Computed values

FeCoNi [P3m1, trigonal], (11$\bar{2}$0) slab, 4.9 Å thick
functional: r²SCAN
work function: 4.35 eV

rutile HfO$_2$, N-on-O substitution, 25% N doping
functional: GGA-PBEsol
remark: doubtful
largest spin moment on one atom: 0.619 μB

orthorhombic PtSi [Pnma], (010) surface, 5.4 Å film
functional: LDA
work function: 5.05 eV
measured: PtSi (Pnma): work function = 5.4 eV (300 K)

willemite-II Si3N4 [I-43d], neutral N vacancy, 56-atom cell, N-rich
functional: SevenNet-l3i5 (machine-learned potential)
defect formation energy: 5.23 eV

InGaPSb [R3m], neutral Ga vacancy, 28-atom cell
functional: LDA
density of states within about 0.4 eV of the Fermi level: 0.175 states/eV per atom

Ga$_4$Al$_4$P$_5$As$_3$ [Cm, monoclinic], C-on-P substitution (site 2 of 5), 1 out of 10
functional: LDA
remark: doubtful: it includes the strain energy of another functional's geometry
substitution energy: 2.75 eV

face-centered cubic Pd
functional: PET-OMat-S (machine-learned potential)
shear modulus (Hill average): 36.20 GPa
Young's modulus (Hill average): 101.0 GPa
elastic constant C11: 178.4 GPa
elastic constant C12: 149.6 GPa
elastic constant C44: 65.79 GPa
Poisson's ratio (Hill average): 0.394
measured: shear modulus = 46.15 GPa (cubic, 298 K), Young's modulus = 121 GPa, C11 = 227 GPa (fcc, 300 K), C12 = 176 GPa (cubic, single crystal, 298 K, adiabatic), C44 = 70.8 GPa (fcc, single crystal), Poisson's ratio = 0.39 (polycrystal, 295 K)

GeSb2Se4 [R-3m], neutral Ge vacancy, 28-atom cell
functional: GGA-PBEsol
density of states within about 0.4 eV of the Fermi level: 0.392 states/eV per atom

SrSnPb2 [P4/mmm]
functional: GGA-PBEsol
remark: doubtful
density of states within about 0.4 eV of the Fermi level: 0.495 states/eV per atom

HfTiO4 [I-4m2], (100) surface, 7.8 Å film
functional: LDA
electron affinity: 4.00 eV

SnSi$_3$C$_2$Ge$_2$ [Pmm2, orthorhombic], B-on-C substitution (next to 4 Si), 1 out of 8
functional: LDA
density of states within about 0.4 eV of the Fermi level: 0.231 states/eV per atom

zincblende InP [F$\bar{4}$3m, cubic]
functional: SevenNet-l3i5 (machine-learned potential)
volume: 26.4 Å³ per atom
measured: volume = 25.27 Å³/atom (diffraction)